First-principles data

compound & symmetry & case & method & remark & result & experimental value \\
\hline
tetragonal SrTiO3 & - & - & DFT-r2SCAN & - & mean atomic volume 11.9 Å3/atom & volume = 11.84 Å³/atom (diffraction) \\
CsCl-type AlRu & - & point defect Sc_Al, 12.5% Sc & DFT-r2SCAN & doubtful & DOS within ~0.4 eV of EF 0.706 states/eV per atom & - \\
Rh3Se8 & R-3 & - & DFT-r2SCAN & doubtful: it includes the strain energy of another functional's geometry & E_form -0.43 eV per atom & - \\
WSiC2 & P3m1 & - & LAK & - & DOS within ~0.4 eV of EF 0.323 states/eV per atom & - \\
ZrNbC2 & R-3m & - & DFT-PBEsol & - & lattice constant a 3.214 Å; cell length c 15.82 Å; theoretical density 7.326 g/cm^3; average nearest-neighbor distance ⟨dNN⟩ 2.259 Å; shortest interatomic distance d_min 2.240 Å & - \\
Sb4S3Te3 & - & point defect V_Sb× (next to 1 S and 5 Te) in a sheet, 20-atom cell, from the pure elements & DFT-PBEsol & - & ΔEf 1.13 eV & - \\
Pd2Te2SeS & Pm & point defect I_Se, 1 in 4 & DFT-PBE & - & substitutional energy 0.48 eV & - \\
(010)-oriented TiO2-II surface & Pbcn & 8.4 Å film & DFT-PBE & - & surface energy σ 0.80 J m⁻² & TiO2 (rutile, P42/mnm): mean surface energy = 2.2 J/m² (surface enthalpy) \\
(010)-oriented Mg3ZnO4 surface & C2/m & 6.0 Å film & DFT-PBEsol & - & computed min. direct gap 1.555 eV & - \\
Sr2TiTaO6 & P4/mmm & - & vdW-DF-C09 & - & DOS within ~0.4 eV of EF 0.198 states/eV per atom & - \\
InGa2Sb3Te9 & - & 2D sheet & PET-MAD-S 1.6 (machine-learned potential) & - & E_form -0.20 eV per atom & - \\
MoPO5 & P4/n & point defect V_Mo×, 28-atom cell & DFT-HSE06 & doubtful & computed largest spacing between adjacent energy levels near the Fermi level 1.994 eV & - \\
(100)-oriented TiNiSi2 surface & Pmn21 & 3.8 Å film & revPBE & - & work function Φ 4.40 eV & - \\
InGa2AlO6 & Cm & point defect Al_Ga× (6-fold site), 30-atom cell, from the pure elements & vdW-DF & doubtful: it includes the strain energy of another functional's geometry & ΔEf -3.51 eV & - \\
beta-GaSe & - & 2D sheet, 4 layers & PBE+D4 & - & EA 4.20 eV & GaSe (phase not stated): electron affinity = 3.35 eV \\
Ge5SiN8 & I-4 & - & DFT (LDA) & - & isotropic shear modulus μ (Hill approximation) 111.0 GPa; isotropic Young's modulus in the Voigt–Reuss–Hill (VRH) scheme 284.5 GPa; elastic constant C11 296.6 GPa; elastic constant C12 175.1 GPa & - \\